Computed values

[MACE-MPA-0 (machine-learned potential)] Pb2HfTiO6 (P4mm), -0.8% biaxial strain parallel to (001): volume per atom = 13.9 Å^3/atom
[AM05] rock-salt ZrN (Fm-3m), +0.75% biaxial strain in the (001) plane: DOS near E_F (about ±0.2 eV) = 0.329 states/eV per atom, Fermi velocity averaged over the Fermi surface = 10.25 10⁵ m/s, E_strain = 2.403 meV atom⁻¹, mean in-plane stress (negative in compression) = 4.636 GPa
[DFT (PBE)] BeZn3Te4 (Cm), +2% [001] uniaxial strain: E_strain = 2.269 meV atom⁻¹, uniaxial tensile stress (negative in compression) = 1.343 GPa
[DFT (LDA)] cubic HfO2 (Fm-3m): theoretical minimum direct band gap = 3.639 eV; vs observed: HfO2 (monoclinic, P21/c): smallest direct gap = 5.61 eV (powder, 300 K, diffuse reflectance)
[PET-OMat-S (machine-learned potential)] Mg2SnGeO6 (Cm), -0.5% biaxial strain in the (100) plane: E_strain = 0.353 meV atom⁻¹, mean in-plane stress (negative in compression) = -0.966 GPa
[PET-MAD-S 1.6+D3(BJ) (machine-learned potential)] MgZnAsI (P3m1): formation energy = -0.67 eV per atom
[hybrid DFT (HSE06)] Al4P3N (Amm2): theoretical minimum direct band gap = 0.424 eV
[DFT (PBEsol)] FeCo3 (Pm-3m): magnetization M = 1.79 μB/atom